orthorhombic dicesium trisulfide (space group Cmc21) by r2SCAN+rVV10 -> heat of formation -1.02 eV atom⁻¹
rhombohedral indium trifluoride (space group R-3c) by r2SCAN+rVV10 -> heat of formation -2.84 eV atom⁻¹ [measured: formation enthalpy = -1189 kJ/mol]
CsRb(SCN)2 (space group P1) by r2SCAN -> heat of formation -0.52 eV atom⁻¹
triclinic Ir3Se3BrCl2 (space group P-1) by r2SCAN+rVV10 -> heat of formation -0.45 eV atom⁻¹
CoAsO4 (space group Cmmm), no spin by r2SCAN+U -> heat of formation -1.28 eV atom⁻¹
cubic LiMoO2 (space group Fd-3m) by r2SCAN+U -> heat of formation -2.05 eV atom⁻¹
tetragonal CsZn4P3 (space group P4/mmm) by PBE -> heat of formation -0.33 eV atom⁻¹
orthorhombic Tl2HgF6 (space group Cmmm) by r2SCAN -> heat of formation -1.83 eV atom⁻¹
trigonal CaMg2P2 (space group P-3m1), spin polarisation off by r2SCAN -> heat of formation -1.15 eV atom⁻¹
hexagonal TlNi2SbTe2 (space group P63/mmc), spin polarisation off by r2SCAN -> heat of formation -0.24 eV atom⁻¹
hexagonal SiHS (space group P64), spin polarisation off by r2SCAN -> heat of formation -0.35 eV atom⁻¹
hexagonal KAlGeO4 (space group P63) by r2SCAN -> heat of formation -2.47 eV atom⁻¹
tetragonal magnesium carbodiimide (space group I-42d) by r2SCANh -> heat of formation -0.19 eV atom⁻¹ [measured: MgCN2 (R-3m): formation enthalpy = -61 kcal/mol, or -0.661 eV/atom (298 K)]
hexagonal Ti9Be8Si4Te3 (space group P-62m) by r2SCAN -> heat of formation -0.52 eV atom⁻¹
tetragonal Rb2HgGePo4 (space group I-42m) by r2SCAN+rVV10 -> heat of formation -0.48 eV atom⁻¹
Tl2TeBr6 (space group I4/m) by rev-vdW-DF2 -> heat of formation -0.62 eV atom⁻¹
Rb2TlInH4 (space group C2/m) by r2SCAN -> heat of formation -0.16 eV atom⁻¹
tetragonal vanadium(IV) fluoride (space group I4/mmm) by r2SCAN+U+rVV10 -> heat of formation -2.98 eV atom⁻¹ [measured: VF4 (P21/c): formation enthalpy = -1343 kJ/mol (298 K)]
high-temperature cubic rubidium perchlorate by r2SCAN -> heat of formation -0.69 eV atom⁻¹ [measured: RbClO4 (Pnma): formation enthalpy = -437.2 kJ/mol (298.15 K, evaluated thermochemical table)]
orthorhombic W2ReOsB2 (space group Fmm2) by r2SCAN -> heat of formation -0.18 eV atom⁻¹
hexagonal Hf3CoCu2Al3 (space group P-62m) by r2SCAN -> heat of formation -0.48 eV atom⁻¹
rhombohedral Th2Ni7 (space group R-3m) by r2SCAN -> heat of formation -0.38 eV atom⁻¹
tetragonal Li2NiCu3Ge2 (space group P4/nmm) by r2SCAN -> heat of formation -0.20 eV atom⁻¹
rhombohedral Co3Ga2Ge2 (space group R-3m) by r2SCAN -> heat of formation -0.10 eV atom⁻¹
Ta2H (space group R3) by r2SCAN -> heat of formation -0.07 eV atom⁻¹ [measured: Ta2H (phase not stated): formation enthalpy = -32.6 kJ/mol (single crystal, 298 K)]
monoclinic MgCo2V2O8 (space group C2/m) by r2SCAN+U -> heat of formation -2.19 eV atom⁻¹
CrB-type yttrium monosilicide by r2SCAN -> heat of formation -0.90 eV atom⁻¹ [measured: formation enthalpy = -135 kJ/mol, or -0.698 eV/atom (298 K)]
hexagonal VMo2N3 (space group P-6m2) by r2SCAN -> heat of formation -0.78 eV atom⁻¹
trigonal CoPt2O6 (space group P-31m) by r2SCAN -> heat of formation -0.70 eV atom⁻¹
monoclinic LiCr2F6 (space group C2) by r2SCAN -> heat of formation -3.00 eV atom⁻¹
orthorhombic bromine(I) chloride (space group Cmcm) by r2SCAN+D4 -> heat of formation -0.12 eV atom⁻¹
monoclinic SrCoGe2O6 (space group C2/m) by r2SCAN+U -> heat of formation -2.11 eV atom⁻¹